Computed values

InGaO₃ II; r2SCAN; formation energy -2.0 eV per atom
Ta₂V₄O₉ (P3̄c1), temperature: 300; Boltzmann equation in the hybrid HSE06; mean width of the phonons, as a share of their frequency, at 300 K by the Boltzmann equation in HSE06 1.58 %; share of the lattice thermal conductivity that is tunnelling between modes at 300 K by the Boltzmann equation in HSE06 3.33 %
YTiRuO₆ (P312); HSE06, on the structure from r²SCAN; electronic permittivity 5.39
Fe₃Rh₂Ir₃ (P4/mmm), double counting: fixed, bands: r2scan, kelvin: 600; r²SCAN+DMFT at 600 K with a fixed double counting; resistivity's change with a tenth of the assumed scattering rate 31 %; paramagnet's power factor at 600 K by DMFT 0.0 μW/(cm K²); electrons' thermal conductivity at 600 K by DMFT 49.0 W/(m K)
Ru4ZnSi3 (P4/mmm); r2SCAN; density 9.20 g/cm³; energy above competing phases 7 meV/atom; cohesive energy 5.63 eV/atom; states at Fermi level 0.44 per eV per atom
Tl₂MgNiAl₁₄F₄₈ (R3m); r2SCAN (remark: the magnetic order is undecided); largest atomic moment 1.74 μB; magnetisation 0.03 T; lead of parallel spins over the best other order 0.0 meV per magnetic atom
delafossite CuAlO₂ (R3̄m), temperature: 300, mass of: Al, mass: 58.9; Boltzmann equation in r²SCAN+U, with Al's mass set to 58.9; share of the lattice thermal conductivity that is tunnelling between modes at 300 K by the Boltzmann equation in r2SCAN+U, with one element's mass changed 0.31 %; share of the heat-carrying phonons' scattering that is by four-phonon collisions at 300 K by the Boltzmann equation in r2SCAN+U, with one element's mass changed 9.9 %; free path beyond which half of the heat is carried at 300 K by the Boltzmann equation in r2SCAN+U, with one element's mass changed 181.4 nm; lattice thermal conductivity along a at 300 K by the Boltzmann equation in r2SCAN+U, with one element's mass changed 41.99 W/(m K); lattice thermal conductivity along b at 300 K by the Boltzmann equation in r2SCAN+U, with one element's mass changed 41.99 W/(m K); lattice thermal conductivity along c at 300 K by the Boltzmann equation in r2SCAN+U, with one element's mass changed 68.75 W/(m K)
GeSb₂ (011̄2) (P3̄m1); r²SCAN+rVV10; surface energy 0.5 J/m²
Sr₃SnS₄ (R3m); HSE06; calculated least direct gap 1.64 eV
B₂O₃NH₃ (R3); r2SCAN; formation energy -1.6 eV per atom
Mg₃InO₄ (Pm3̄m); r2SCAN; net magnetic moment 0.0 μB per atom
Nb3MnFe4Sb4 (P-43m); r2SCAN; bulk modulus 141 GPa
HgNi3O2(TeO3)2 (R-3m), temperature: 300; Boltzmann equation in PET-OMat, on a structure that the potential relaxed and DFT didn't; mean width of the phonons, as a share of their frequency, at 300 K by the Boltzmann equation in a learned potential 2.30 %; share of the lattice thermal conductivity that is tunnelling between modes at 300 K by the Boltzmann equation in a learned potential 6.00 %; share of the heat-carrying phonons' scattering that is by four-phonon collisions at 300 K by the Boltzmann equation in a learned potential 5.0 %; free path beyond which half of the heat is carried at 300 K by the Boltzmann equation in a learned potential 40.8 nm
Si₂ON₂ (Cmc2₁); r2SCAN; formation energy -1.9 eV per atom [expt.: formation enthalpy -888 kJ/mol, or -1.84 eV/atom (powder, 298.15 K, Knudsen-cell mass spectrometry)]
pyrochlore Nd₂Hf₂O₇; GW (G0W0 from r²SCAN) (remark: 4f levels left out); calculated band gap 6.0 eV [expt.: band gap 5.0 eV (single crystal, ultraviolet absorption)]
Cs₇GaAs₂ (Immm); r2SCAN; bulk modulus 4 GPa
KNbS2 (R3m); r²SCAN+rVV10; shear modulus 51 GPa; Young's modulus 127 GPa
Zr12O23 (P1), (10-1) surface; r2SCAN (remark: may be polar); surface energy 1.4 J/m²
Mg3P2O8 (P21/c), temperature: 300, mass of: Mg, mass: 65.4; Boltzmann equation in PET-MAD, on a structure that the potential relaxed and DFT didn't, with Mg's mass set to 65.4; mean lattice thermal conductivity at 300 K by the Boltzmann equation in a learned potential, with one element's mass changed 4.87 W/(m K); lattice thermal conductivity in its best direction at 300 K by the Boltzmann equation in a learned potential, with one element's mass changed 6.22 W/(m K); lattice thermal conductivity in its worst direction at 300 K by the Boltzmann equation in a learned potential, with one element's mass changed 3.92 W/(m K); ratio of the best direction's lattice thermal conductivity to the worst's at 300 K by the Boltzmann equation in a learned potential, with one element's mass changed 1.58; mean lattice thermal conductivity with one isotope of each element at 300 K by the Boltzmann equation in a learned potential, with one element's mass changed 4.95 W/(m K); mean width of the phonons, as a share of their frequency, at 300 K by the Boltzmann equation in a learned potential, with one element's mass changed 1.50 %
ZnSb2Te (R3m); HSE06; calculated band gap 0.2 eV
KBaCu2Sb2 (Pnnm), (120) surface; r²SCAN+rVV10; work function 3.1 eV
VFe₂Al₃ (112̄2) (P3̄m1); r2SCAN; work function 4.3 eV
Sc2Ti3O9 (C2/c); r2SCAN; density 4.11 g/cm³; energy above competing phases 26 meV/atom; cohesive energy 6.90 eV/atom
WMoSi₂P₆ (P3̄m1); HSE06; calculated band gap 0.9 eV